Calculations on the (11-20) surface of Ba2N (R-3m) (7.9 Å film) with PBEsol (remark: doubtful) yield an electronic density of states near the Fermi level (within about 0.2 eV) of 0.371 states/eV per atom.
Calculations on Mn3Sn (P63/mmc) with vdW-DF-C09 (remark: doubtful) yield an electronic density of states near the Fermi level (within about 0.2 eV) of 1.073 states/eV per atom and a spin polarisation in the vicinity of the Fermi level of 30.41 %.
With LDA, we obtain for HfSeTe (P3m1) an electronic density of states near the Fermi level (within about 0.2 eV) of 0.235 states/eV per atom and a Fermi-surface average of v_F of 4.265 10⁵ m/s.
With r²SCAN+D3(BJ)-ATM, we obtain for a 2D sheet of CdI2-type TiTe2 (2 layers thick) an electronic density of states near the Fermi level (within about 0.2 eV) of 0.367 states/eV per atom.
Calculations on TiCd (P4/nmm) with PBEsol yield an electronic density of states near the Fermi level (within about 0.2 eV) of 0.612 states/eV per atom and a Fermi-surface average of v_F of 3.565 10⁵ m/s.
With PBE, we obtain for the (100) surface plane of LuNi2B2C (I4/mmm) (5.2 Å thick layer) an electronic density of states near the Fermi level (within about 0.2 eV) of 0.575 states/eV per atom.
With PBE, we obtain for δ-AuSn (P6_3/mmc) an electronic density of states near the Fermi level (within about 0.2 eV) of 0.315 states/eV per atom and a Fermi-surface average of v_F of 11.42 10⁵ m/s.
With optB88-vdW, we obtain for the (100) surface plane of Pt2Ge3 (Pnma) (8.2 Å thick layer) an electronic density of states near the Fermi level (within about 0.2 eV) of 0.573 states/eV per atom.
With PBE, we obtain for the (001) surface plane of Zr3CN2 (I4/mmm) (14.0 Å thick layer) an electronic density of states near the Fermi level (within about 0.2 eV) of 0.275 states/eV per atom.
With LDA (VWN), we obtain for a (110) film of IrAl (about 11 Å thick, with W for the outermost Al) an electronic density of states near the Fermi level (within about 0.2 eV) of 0.660 states/eV per atom.
Calculations on a 2D sheet of FeI2 (P-3m1) (2 layers thick) with LDA yield an electronic density of states near the Fermi level (within about 0.2 eV) of 1.409 states/eV per atom, a spin polarisation in the vicinity of the Fermi level of -99.75 % and a max. atomic spin moment m_s of 3.415 μ_B.
With PBE, we obtain for the (11-20) surface of RuPdSi4 (R-3m) (6.0 Å film) an electronic density of states near the Fermi level (within about 0.2 eV) of 0.435 states/eV per atom.
Calculations on La2Co3 (Cmce) with r²SCAN yield an electronic density of states near the Fermi level (within about 0.2 eV) of 0.868 states/eV per atom, a spin polarisation in the vicinity of the Fermi level of -27.56 % and a max. atomic spin moment m_s of 1.252 μ_B. When it is measured, the ordered moment is 0.35 μB (powder, for Co, neutron diffraction).
With optB88-vdW, we obtain for AgAl (R-3m) an electronic density of states near the Fermi level (within about 0.2 eV) of 0.360 states/eV per atom.
Calculations on the (101) surface of Pt3Al (I4/mcm) (4.5 Å film) with PBEsol yield an electronic density of states near the Fermi level (within about 0.2 eV) of 0.876 states/eV per atom.
With PBEsol, we obtain for the (100) surface plane of TaNb3N4 (Imm2) (4.4 Å thick layer) an electronic density of states near the Fermi level (within about 0.2 eV) of 0.740 states/eV per atom.
With PBEsol, we obtain for fluorite-type LaH2 (Fm-3m) an electronic density of states near the Fermi level (within about 0.2 eV) of 0.319 states/eV per atom and a Fermi-surface average of v_F of 5.061 10⁵ m/s.
With PBEsol, we obtain for NbWMoS6 (Cm) an electronic density of states near the Fermi level (within about 0.2 eV) of 0.331 states/eV per atom.
With PBEsol, we obtain for the (11-20) surface plane of WC-type NbN (7.3 Å thick layer) an electronic density of states near the Fermi level (within about 0.2 eV) of 0.575 states/eV per atom.
With PBE, we obtain for the (11-20) surface of LaCo2Ge (R-3m) (4.0 Å film) an electronic density of states near the Fermi level (within about 0.2 eV) of 0.974 states/eV per atom.
With PBEsol, we obtain for the (001) surface plane of B19 WIr (Pmma) (9.7 Å thick layer) an electronic density of states near the Fermi level (within about 0.2 eV) of 0.849 states/eV per atom.
Calculations on the (010) surface plane of ZrTiSi2 (Pmc2_1) (15.4 Å thick layer) with PBEsol yield an electronic density of states near the Fermi level (within about 0.2 eV) of 0.628 states/eV per atom.
With PBEsol, we obtain for the (110) surface plane of MoB4 (Immm) (5.1 Å thick layer) an electronic density of states near the Fermi level (within about 0.2 eV) of 0.395 states/eV per atom.
Calculations on Hf2P3I3 (Pm) with r²SCAN yield an electronic density of states near the Fermi level (within about 0.2 eV) of 0.164 states/eV per atom.
With LDA, we obtain for the (010) surface plane of PbSiGe2 (Cm) (8.4 Å thick layer) (remark: doubtful) an electronic density of states near the Fermi level (within about 0.2 eV) of 0.201 states/eV per atom.
Calculations on Cu2NCl (C2) with PBEsol (remark: doubtful) yield an electronic density of states near the Fermi level (within about 0.2 eV) of 0.202 states/eV per atom.
With LDA, we obtain for the (110) surface plane of FePtGa2 (P4/mmm) (4.2 Å thick layer) (remark: doubtful) an electronic density of states near the Fermi level (within about 0.2 eV) of 1.554 states/eV per atom.
With PBE, we obtain for a thin film exposing the (10-10) face of Fe2Ni (approx. thickness: 10 Å, orientation: {211} (parent cubic basis)) an electronic density of states near the Fermi level (within about 0.2 eV) of 1.163 states/eV per atom, a spin polarisation in the vicinity of the Fermi level of -23.69 % and a max. atomic spin moment m_s of 2.662 μ_B.
Calculations on the (10-10) surface plane of AuCu3Sn4 (P-3m1) (7.2 Å thick layer) with PBE yield an electronic density of states near the Fermi level (within about 0.2 eV) of 0.518 states/eV per atom.
Calculations on the (11-20) surface plane of CoRu (R-3m) (9.0 Å thick layer) with LDA yield an electronic density of states near the Fermi level (within about 0.2 eV) of 1.641 states/eV per atom, a spin polarisation in the vicinity of the Fermi level of -5.71 % and a max. atomic spin moment m_s of 1.309 μ_B.
With r²SCAN, we obtain for Si3GeSn2 (Imm2) an electronic density of states near the Fermi level (within about 0.2 eV) of 0.036 states/eV per atom.
With PBEsol, we obtain for the (11-20) surface plane of Ge5Si2C (P3m1) (5.7 Å thick layer) (remark: doubtful) an electronic density of states near the Fermi level (within about 0.2 eV) of 0.196 states/eV per atom.